DFT results

compound  space group  case  functional  result  observed
wurtzite-stannite Cu$_{2}$HgSiS$_{4}$  -  -  hybrid DFT (HSE06)  magnetic moment per atom 0.0 Bohr magnetons per atom  -
K$_{2}$GeBr$_{6}$  Fm$\bar{3}$m, #225  -  DFT (r2SCAN)  theoretical density 3.71 g/cm3; energy relative to the most stable decomposition products 60 meV per atom; cohesive energy 2.72 eV atom⁻¹  -
Cu$_{2}$ZnSnSe$_{4}$  Pmm2, #25  temperature: 600, doping: 20  scattering in proportion to the density of states in r²SCAN with spin-orbit coupling  n-type Seebeck coefficient S (n = 10²⁰ cm⁻³, T = 600 K, scattering rate ∝ DOS) -36 μV K⁻¹; thermopower at p = 10²⁰ cm⁻³ and T = 600 K with a scattering rate proportional to the density of states -70 μV K⁻¹  -
LuSnGe  Cmcm, #63  -  phonons alone in PBEsol, at 300 K  electron mean free path λ (300 K) 9.6 nm  -
ordered BSe$_{0.25}$S$_{0.75}$  R$\bar{3}$m, #166  -  r²SCAN+rVV10  average volume per atom 14 A^3/atom  -
AgScS2  P-3m1  -  r²SCAN+rVV10  average volume per atom 19 A^3/atom  -
RhBe$_{3}$  P6$_{3}$/mmc, #194  -  DFT (r2SCAN)  enthalpy of formation -0.5 eV atom⁻¹  -
NaSbBr$_{2}$F$_{2}$  Cmm2, #35  -  DD-r²SCANH with spin-orbit coupling  DD-r²SCANH direct–fundamental gap difference E$_{g}$,dir − E$_{g}$ 0.53 eV  -
NaAcGeS$_{4}$  P2$_{1}$, #4  -  r²SCAN, an upper bound  polarisation switching energy barrier E$_{b}$ 6.1 meV per atom  -
PbInI$_{5}$  P4/n, #85  -  r²SCAN+rVV10  theoretical density 5.24 g/cm3; energy relative to the most stable decomposition products 45 meV per atom; cohesive energy 2.48 eV atom⁻¹  -
CrVO4-type InPO$_{4}$  -  -  DFT (r2SCAN)  calculated Kane energy E$_{P}$ of the lowest direct interband transition 0.13 eV  -
RbPd$_{2}$As$_{2}$  Pnma, #62  -  r²SCAN+rVV10  enthalpy of formation -0.5 eV atom⁻¹  -
Sc$_{4}$CS$_{2}$  Cmmm, #65  -  linear response in r²SCAN  e-ph coupling parameter λ from the r²SCAN meta-GGA 0.26  -
monoclinic MgWO$_{4}$  -  -  DD-r²SCANH with spin-orbit coupling  DD-r²SCANH direct–fundamental gap difference E$_{g}$,dir − E$_{g}$ 0.07 eV  -
BaTeI  P2$_{1}$/c, #14  -  r²SCAN+rVV10  calculated Kane energy E$_{P}$ of the lowest direct interband transition 6.00 eV  -
CsNaZrF$_{6}$  F$\bar{4}$3m, #216  -  DFT (r2SCAN)  ε$_{elec}$ from r2SCAN 2.01  -
V$_{2}$O$_{5}$  Pmna, #53  -  r²SCAN+rVV10  average volume per atom 12 A^3/atom  V2O5 (Pmmn): volume 12.65 Å³/atom (diffraction)
Na$_{5}$Si(PO$_{4}$)$_{3}$  R32, #155  -  DFT (PBEsol)  magnetic moment per atom 0.0 Bohr magnetons per atom  -
NaBBr4  P21/m, monoclinic  -  r²SCAN+rVV10  average volume per atom 29 A^3/atom  -
CaZr(BO$_{3}$)$_{2}$  R$\bar{3}$, #148  -  DFT (r2SCAN)  average volume per atom 11 A^3/atom  -
delafossite LuAgO$_{2}$  -  -  DFT (r2SCAN)  theoretical density 8.38 g/cm3; energy relative to the most stable decomposition products -4 meV per atom; cohesive energy 5.69 eV atom⁻¹  -
CaPO$_{3}$F  C2/m, #12  -  DFT (r2SCAN)  static dielectric constant 6  -
LaAgPb$_{2}$  P4/nmm, #129  -  DFT (r2SCAN)  theoretical density 9.83 g/cm3; energy relative to the most stable decomposition products 58 meV per atom; DOS at the Fermi level 0.52 per eV per atom  -
CsMn$_{4}$As$_{3}$  P4/mmm, #123  -  r²SCAN+rVV10  maximum on-site magnetic moment 3.96 μ_B; spontaneous magnetization 0.00 T; energy change from FM to the most stable non-FM ordering -393 meV per magnetic atom  -
SrPd$_{2}$Bi$_{2}$  P2$_{1}$/m, #11  -  DFT (r2SCAN)  mean Pd 3d5/2 core-level shift due to screening 0.72 eV  -
CuAlGeSiAs$_{4}$  I$\bar{4}$, #82  -  DFT (r2SCAN)  conduction-band density of states effective mass 0.31 m₀; minimum directional electron effective mass 0.19 m₀; largest principal value of the conduction-band effective mass tensor 0.21 m₀; CB to CB+1 separation ΔE at the CBM k-point 0.91 eV; m*$_{DOS}$,h 0.39 m₀; effective hole mass m$_{h}$* along the direction of smallest mass 0.26 m₀  -
CsAuTe  Pmma  -  DFT (r2SCAN)  enthalpy of formation -0.8 eV atom⁻¹  -
D019 Fe3Ge  P63/mmc  -  DFT (r2SCAN)  transport spin polarisation P$_{t}$ 68 %; minimum directional plasma frequency 4.46 eV; highest Drude plasma frequency along any direction 5.51 eV; resistivity scaling figure of merit ρ$_{0}$ × λ 11.3 10⁻¹⁶ Ω m²; best-axis ρλ product 8.9 10⁻¹⁶ Ω m²; ρ$_{0λ}$ along the worst transport axis 13.2 10⁻¹⁶ Ω m²  -
NbSi  Cmcm, #63  -  DFT (PBEsol)  magnetic moment per atom 0.0 Bohr magnetons per atom  -
Sr$_{3}$O$_{2}$I$_{2}$  C2/m, #12  -  r²SCAN+rVV10  enthalpy of formation -2.6 eV atom⁻¹  -
LuMnB$_{2}$  Pnma, #62  -  DFT (r2SCAN)  calculated VBM–CBM gap 0.0 eV  -
AlAgK2As2  Ibam, orthorhombic  -  r²SCAN+rVV10  magnetic moment per atom 0.0 Bohr magnetons per atom  -